First-principles data

crystal & space group & system & method & remark & result & experiment \\
\hline
ScRhCoSi$_2$ & F222 & - & DFT (r2SCAN) & - & density of states N(E) averaged over approximately E$_F$ ± 0.4 eV 0.454 states/eV per atom; energy relative to the ordered I-4m2 structure -7.072 meV/atom & - \\
Xe (xenon) & P6$_3$/mmc & - & HSE06+D3 & - & theoretical minimum direct band gap 7.382 eV; harmonic average of the effective mass of holes over crystal directions 2.174 m_0 & Xe (Fm-3m): optical gap = 8.37 eV (n=1 exciton in vacuum-ultraviolet absorption) \\
InSbSeTe$_2$ & R3m & - & TASK & - & harmonic average of the effective mass of holes over crystal directions 0.408 m_0; median optical transition energy 3.057 eV & - \\
C$_{11}$H$_8$BrN$_3$O & P-1 & at a pressure of 3 GPa & HSE06+D3 & - & atomic volume 9.2 Å³ per atom & C11H8BrN3O (P-1) at ambient pressure: volume = 10.80 Å³/atom (173 K, diffraction) \\
BaFePtO$_6$ & P-31c & in the ferromagnetic phase & hybrid DFT (HSE06) & - & total magnetic moment per atom 0.22 μB/atom & - \\
VCrMnGe & F-43m & - & DFT (LDA) & doubtful & formation enthalpy -0.20 eV/atom & - \\
Ti$_2$TaAl$_3$ & Cmmm & - & DFT (r2SCAN) & - & cell length a 3.987 Å; unit cell dimension b 11.93 Å; cell parameter along the c axis 4.076 Å; D$_{calc}$ 6.127 g/cm^3; average nearest-neighbor distance 2.808 Å; shortest Ta–neighbor distance in the first coordination shell 2.809 Å & - \\
TiMo3W2PtCu & Pm & - & EAM (force field) & - & lowest optical phonon frequency at Γ (imaginary shown as negative) 101.7 1/cm & - \\
PdGeS$_4$ & P2/m & lattice fixed to that of PdGeSe$_4$ & HSE06+D3(BJ) & - & theoretical band gap 1.01 eV & - \\
WB$_2$ (tungsten diboride) & R-3m & - & optB86b-vdW & - & density of states N(E) averaged over approximately E$_F$ ± 0.2 eV 0.138 states/eV per atom & - \\
W$_2$CoAg & Pmm2 & at a pressure of 2 GPa & mTASK & - & density of states N(E) averaged over approximately E$_F$ ± 0.2 eV 0.718 states/eV per atom; average electron speed at the Fermi level 3.596 10⁵ m/s & - \\
Ti$_6$Fe$_5$Al & Immm & at a pressure of 4 GPa & DFT (r2SCAN) & - & longest Fe–neighbour distance in the first coordination sphere 2.972 Å; relative change in volume ΔV/V$_0$ -2.023 % & - \\
CoPtAl$_2$ & P2$_1$ & +1.5% axial strain in the [100] direction & WC & - & theoretical band gap 0.00 eV & - \\
Ta₃ReS₈ & #187 & - & LAK & - & density of states N(E) averaged over approximately E$_F$ ± 0.4 eV 0.571 states/eV per atom & - \\
HgGa$_2$SSe$_3$ & P1 & - & PET-OMat-S+D3(BJ) (machine-learned potential) & - & Hill-averaged shear modulus G$_H$ 20.87 GPa; E$_{VRH}$ 53.02 GPa; ν (Hill average) 0.270; longitudinal sound velocity v$_l$ (polycrystalline) 3.375 km/s; transverse acoustic velocity v$_T$ in polycrystalline form 1.894 km/s; θ$_D$ from the mean sound velocity 215.1 K & - \\
BaSrYFeO$_6$ & F-43m & - & WC & - & largest atomic spin magnetic moment 2.273 Bohr magnetons & - \\
C$_6$H$_6$IP & P2$_1$/m & - & HSE06+BSE & - & E$_b$ (lowest direct exciton) 1.315 eV; lowest bright exciton energy 2.528 eV & - \\
KHCl$_2$ & P2$_1$/m & - & RPA@r2SCAN & doubtful: it includes the strain energy of another functional's geometry & formation enthalpy -1.38 eV/atom & - \\
ordered Co$_3$Al$_{0.5}$Ga$_{0.5}$ & P4/mmm & - & DFT (r2SCAN) & - & density of states N(E) averaged over approximately E$_F$ ± 0.2 eV 0.611 states/eV per atom; spin polarization near the Fermi level -47.10 %; largest atomic spin magnetic moment 1.773 Bohr magnetons & - \\
RbAlAsH & P6$_3$mc & lattice fixed to that of RbAlPH & DFT (LDA) & - & effective mass of electrons 0.45 m_0 & - \\
MoCrGaC & P-3m1 & - & PET-OMat-S (machine-learned potential) & - & Hill-averaged shear modulus G$_H$ 94.81 GPa; E$_{VRH}$ 238.0 GPa; elastic stiffness constant C$_{11}$ 257.8 GPa; elastic stiffness constant C$_{12}$ 73.34 GPa; elastic stiffness constant C$_{13}$ 132.6 GPa; elastic stiffness constant C$_{33}$ 288.0 GPa & - \\
SrZn$_2$O$_3$ & Immm & - & DD-RSH-CAM & - & theoretical band gap 4.25 eV & - \\
U$_2$N$_2$Se & P-3m1 & - & PBEsol+SOC & doubtful & total magnetic moment per atom 0.40 μB/atom & - \\
C$_2$H$_9$N$_4$Te$_4$P & Cc & - & DSH & - & theoretical band gap 2.52 eV & - \\
Ca$_3$HgO & Pm-3m & - & PET-OMat-S (machine-learned potential) & - & lowest optical phonon frequency at Γ (imaginary shown as negative) 68.59 1/cm & - \\
cadmium silicon diphosphide chalcopyrite & - & - & hybrid DFT (HSE06) & doubtful: it includes the strain energy of another functional's geometry & formation enthalpy -0.26 eV/atom & formation enthalpy = -108.8 kJ/mol, or -0.2819 eV/atom \\
ordered Na$_{0.8}$Li$_{0.2}$I & R-3m & - & DFT (r2SCAN) & - & effective mass of electrons 0.29 m_0 & - \\
Hg2Be2SeTe3 & P3m1 & +2.4% biaxial strain in the (10-10) plane, other dimensions held & hybrid DFT (HSE06) & - & theoretical minimum direct band gap 0.264 eV & - \\
Ta$_4$CO$_2$N & P4/mmm & - & DFT (PBEsol) & - & density of states N(E) averaged over approximately E$_F$ ± 0.4 eV 0.456 states/eV per atom & - \\
Au$_2$SiTe$_3$ & Cm & - & WC & doubtful: it includes the strain energy of another functional's geometry & formation enthalpy 0.22 eV/atom & - \\
VS$_2$H & R3m & lattice fixed to that of TaS$_2$H & optB88-vdW & - & effective mass of electrons 1.49 m_0 & - \\
Li2HPS4 & P1 & - & PET-MAD-S 1.6+D3(BJ) (machine-learned potential) & - & atomic volume 18.3 Å³ per atom & - \\